LiAg3Ru2O6 (C2/m): theory against experiment

Band gap: calculated: r²SCAN+rVV10 0.00 eV; GGA-PBEsol 0.00 eV; LDA 0.00 eV; GGA-PBE 0.00 eV; PBEsol+SOC 0.00 eV; PBEsol+DMFT 0.00 eV; r²SCAN 0.00 eV; BEEF-vdW 0.00 eV; HSE06 1.19 eV | experiment: 0.1 eV (powder, optical conductivity)
Volume: calculated: PET-OMat-S (machine-learned potential) 12.63 Å³/atom; GGA-PBEsol 11.97 Å³/atom; r²SCAN 12.25 Å³/atom; GGA-PBE 12.69 Å³/atom | experiment: 12.36 Å³/atom (298 K, diffraction)